The (010) surface of Ta2Co3Cu3 in Cm (3.6 Å film) was studied in DFT (LDA), where its computed electronic band gap equals 0.00 eV. An As dopant on a S site in CuFSSr in P4/nmm, no. 129 (on 1 of 8 sublattice sites) was studied in DSH, where its computed ε(lowest unoccupied) − ε(highest occupied) equals 0.000 eV and its maximum atom-resolved spin moment equals 0.243 Bohr magnetons. A neutral Se antisite on the S site (site 1 of 3) in Pb6S5Se in Pmmm, no. 47 (cell size N_atoms = 24) was studied in DFT-PBEsol, where its computed ε(lowest unoccupied) − ε(highest occupied) equals 0.095 eV. The (11-20) surface of Y2PtTe in R3m (8.3 Å film) was studied in PET-OMAD-S (machine-learned potential), where its specific surface energy equals 0.99 J/m2. A neutral La vacancy defect (15-fold site) in AlLa2Si in Pmc21, no. 26 (32-atom supercell, elemental reference states) was studied in DFT (LDA) (remark: doubtful: it includes the strain energy of another functional's geometry), where its energy of formation equals 3.21 eV. Within DFT-PBEsol, Ag substituting for Zn (site 2 of 2) in CaAu6Zn6 in C2/m (1 in 12) is found to have an energy of substitution of 0.45 eV. Mo3SSe4Te in Cm, no. 8 was studied in r²SCAN+D3(BJ), where its ΔE_f equals -0.72 eV atom⁻¹. A Sb dopant on a Bi site (9-fold site) in Ba7Bi3O2 in I4/mmm, no. 139 (on 1 of 6 sublattice sites) was studied in BEEF-vdW (remark: doubtful: it includes the strain energy of another functional's geometry), where its energy of substitution equals -0.30 eV. Within r²SCAN+D3(BJ), Te2Zr3 in I4/mmm, no. 139 is found to have a unit-cell parameter a of 3.748 Å and a length of lattice vector c of 18.07 Å. The (100) surface of SrPdNiGa5 in Imm2 (10.0 Å film) was studied in DFT-r2SCAN, where its electron work function equals 4.08 eV. Within HISS, the (100) surface of ScRuPtSn in I-4m2 (8.6 Å film) is found to have a computed electronic band gap of 0.00 eV. Within DFT-r2SCAN, Cs2PaF7 in C2/c is found to have an average volume per atom of 18.5 Å^3/atom. When Cs2PaF7 (C2/c) is measured, the volume is 18.07 Å³/atom (100 K, diffraction).